monoclinic Pb6SSe4Te (Cm), P = 4.5 GPa; DFT-PBEsol; volume: 27 Å³/atom
V5CuC2 (Immm); DFT-r2SCAN; volume: 11 Å³/atom
tetragonal AgGeZr (I4/mmm); DFT-r2SCAN; formation energy: -0.5 eV/atom
cubic Ba4Bi3LiO12 (Im-3m), -2% strain applied along the [111] axis; MACE-MPA-0 (machine-learned potential); volume: 16 Å³/atom
CaGa2Se2Te2 (Cccm); r2SCAN+rVV10; calculated band gap: 1.3 eV
triclinic C2H7N3O2 (P-1), P = 2 GPa; HSE06+D3; volume: 7 Å³/atom [experiment: C2H7N3O2 (P-1) at ambient pressure: volume 7.98 Å³/atom (293 K, diffraction)]
Ni6CuAgGa4 (I4/mmm); PET-OMat-S (machine-learned potential) (remark: doubtful: it relaxed to a cell whose proportions differ from the given one's by over 8%); volume: 12 Å³/atom
H2VO3 (C2/c), spins ferromagnetic; DFT (LDA); magnetic moment: 0.2 μB/atom
SrPb2Te3 (P-3m1); DFT-PBEsol; formation energy: -0.8 eV/atom
tetragonal CoMn5Zn4 (P4/mmm); r2SCAN+rVV10; volume: 14 Å³/atom
trigonal MgMo2N4Zn (P-3m1), -3.6% [0001] uniaxial strain, lateral dimensions fixed; DFT-PBEsol; hole mass (harmonic mean over directions): 0.619 m_e; energy relative to the unstrained cell: 25.76 meV/atom; uniaxial stress, positive in tension: -24.07 GPa
tetragonal GaNaTe2 (P-4m2), -1% biaxial strain parallel to (001); PBE0; onset of strong absorption (10 per μm): 3.614 eV; reflectance at 589 nm: 19.33 %; refractive index at 589 nm: 2.564; extinction coefficient at 589 nm: 0.102; refractive index at 193 nm: 2.583; extinction coefficient at 193 nm: 1.666
tetragonal InMn2Ta (P4/mmm), NSP calculation; DFT (LDA); density of states within about 0.4 eV of the Fermi level: 1.544 states/eV per atom
monoclinic As3AuO6 (C2/m), P = 2 GPa; DFT-r2SCAN; median energy of the optical transitions: 7.218 eV
orthorhombic PbSnTe2 (Pmm2); DFT-r2SCAN; formation energy: -0.4 eV/atom
monoclinic Mo3S2Se6V (Pm), +1.2% biaxial strain parallel to (001); PBEsol+DMFT; largest lasting moment of a d shell in the paramagnet: 0.376 μB; largest instantaneous moment of a d shell: 1.845 μB; mass enhancement of the quasiparticles: 1.283
cubic As3BiGa4 (P-43m); DFT-r2SCAN; density: 5.946 g/cm³; mean distance to the nearest neighbour: 2.511 Å; lattice constant a: 5.839 Å
monoclinic CdGeNSr2 (P2_1/m), -2% biaxial strain parallel to (001); DFT-r2SCAN; longest distance from Cd to its first shell of neighbours: 2.162 Å; strain normal to the (001) plane: 1.502 %
Mg6Te5Se (C2/m), -3.6% uniaxial strain along [010]; DFT-r2SCAN; electron effective mass: 0.24 m_e
monoclinic Al2Ga2N3P (Cm), -2% strain applied along the [001] axis; optB88-vdW; density of states within about 0.2 eV of the Fermi level: 0.018 states/eV per atom
trigonal BNiTi (P-3m1); DFT-PBEsol; calculated band gap: 0.0 eV
rhombohedral Bi2NaO6Ta (R3), R3-ordered, unlike-pair fraction 29%; DFT-r2SCAN; calculated band gap: 2.8 eV
Ge2Sb4SeTe7 (Pm), +2.25% shear strain between [010] and [001]; DFT (LDA); energy relative to the unstrained cell: 1.480 meV/atom; shear stress: 0.702 GPa
tetragonal Nb8Si (I4/mmm); DFT-r2SCAN; density of states within about 0.2 eV of the Fermi level: 0.945 states/eV per atom